According to HISS, the (100) AgCuSb surface [P4/nmm, no. 129] (12.5 Å thick film) has a calculated electronic band gap of 0.00 eV.
At the LDA level, a (001) film of RbNaMgO2 (about 9 Å thick (on the ordered crystal's own axes)) shows a calculated electronic band gap of 1.50 eV.
At the HSE level, BaSr3Ni2O8 [Amm2, no. 38] shows a calculated electronic band gap of 0.00 eV.
According to TM, ordered W0.5Mo0.5 [Fd-3m, no. 227] has a calculated electronic band gap of 0.00 eV.
According to r²SCAN, H4Hg2N2BrCl [Pmm2, no. 25] has a calculated electronic band gap of 2.58 eV.
At the HISS level, the (10-10) Y4Ag2ZnAl surface [R-3m, no. 166] (7.3 Å thick film) shows a calculated electronic band gap of 0.00 eV.
According to HSE, the (100) Pd3Ni surface [I4/mmm, no. 139] (7.6 Å thick film) has a calculated electronic band gap of 0.00 eV.
At the HSE level, the (11-20) ZnBi2O6 surface [P-31m, no. 162] (10.9 Å thick film) shows a calculated electronic band gap of 1.99 eV. In the lab, ZnBi2O6 (P42/mnm) shows a band gap of 1.8 eV (approximate, n-type conducting).
At the GGA-PBEsol level, Ta2NbAsP2 [Amm2, no. 38] shows a calculated electronic band gap of 0.00 eV.
At the HSE level, a thin (110)-oriented layer of Pd5Sn (approx. thickness: 9 Å, orientation: {111} (parent cubic basis), substitution: Ni for outermost Pd) shows a calculated electronic band gap of 0.00 eV.
According to HSE, a thin (11-20)-oriented layer of Mg2PbS3 (around 8 Å in thickness, indices relative to the ordered structure's axes, outermost Pb exchanged for Sn) has a calculated electronic band gap of 2.26 eV.
At the HSE06+D3(BJ) level, a sheet of TiMoSe4 [Cm] (4 layers) shows a calculated electronic band gap of 0.00 eV.
According to EV93, the (11-20) Ag2Cu5 surface [R-3m, no. 166] (6.7 Å thick film) has a calculated electronic band gap of 0.00 eV.
According to HSE12, MgZn2S2Te [Imm2, no. 44] has a calculated electronic band gap of 2.35 eV.
At the PBEsol+DMFT level, La2CoPtO6 [P21/c, no. 14] shows a calculated electronic band gap of 1.58 eV.
At the r²SCAN level, the (010) Ta5Co surface [Cmmm, no. 65] (13.3 Å thick film) shows a calculated electronic band gap of 0.00 eV.
According to HSE, the (100) RbCl2 surface [I4/mmm, no. 139] (9.0 Å thick film) has a calculated electronic band gap of 3.56 eV.
According to BEEF-vdW, V5Al [Cmmm] has a calculated electronic band gap of 0.00 eV.
At the LDA level, the (001) Y2C surface [Fd-3m, no. 227] (12.8 Å thick film) shows a calculated electronic band gap of 0.00 eV. As measured, bulk Y2C (R-3m) has a band gap of 0 eV (metallic, no gap).
According to HISS, the (110) CrRu2Zn surface [P4/mmm, no. 123] (6.1 Å thick film) has a calculated electronic band gap of 0.00 eV.
At the r²SCAN level, ScInMnSe3 [Cmcm] (remark: not the ground state) shows a calculated electronic band gap of 0.00 eV.
At the r2SCAN+SOC level, Nb5Se4 [I4/m, no. 87] shows a calculated electronic band gap of 0.00 eV. When it is measured, the band gap is 0 eV (a metal, no gap).
According to GGA-PBEsol, the (001) CaMgS2 surface [Cmcm, no. 63] (10.9 Å thick film) has a calculated electronic band gap of 3.09 eV.
At the HSE06+D3(BJ) level, TaPt2Se4STe [Cm, no. 8] shows a calculated electronic band gap of 0.00 eV.
According to r²SCAN, the (101) Cu2O surface [P43212, no. 96] (3.5 Å thick film) (remark: doubtful: the cells may differ in a second way, such as a distortion that only some of them made, so their differences needn't come from the stated change) has a calculated electronic band gap of 0.00 eV. When bulk Cu2O (Pn-3m) is measured, the band gap is 2.17 eV (0 K, direct).
At the r²SCAN level, Ba2SrFe3O9 [P-3m1, no. 164] shows a calculated electronic band gap of 0.00 eV.
According to HSE03, the (110) Mg2ZnN2 surface [I4/mmm, no. 139] (13.3 Å thick film) has a calculated electronic band gap of 1.60 eV.
At the HISS level, the (11-20) Ir2CoPt surface [R3m, no. 160] (4.0 Å thick film) shows a calculated electronic band gap of 0.00 eV.
According to rVV10, a two-dimensional structure of TaMoS2Se2 [P2/m, no. 10] (1 ML) has a calculated electronic band gap of 0.00 eV.
According to HISS+SOC, the (110) NaRaIrH6 surface [F-43m, no. 216] (5.6 Å thick film) has a calculated electronic band gap of 4.29 eV.
At the HSEsol level, the (010) ordered Hf0.5Zr1.5N surface [Amm2, no. 38] (7.6 Å thick film) shows a calculated electronic band gap of 0.00 eV.
At the GW (G0W0@PBEsol) level, full-Heusler Ba2AuSb shows a calculated electronic band gap of 0.99 eV.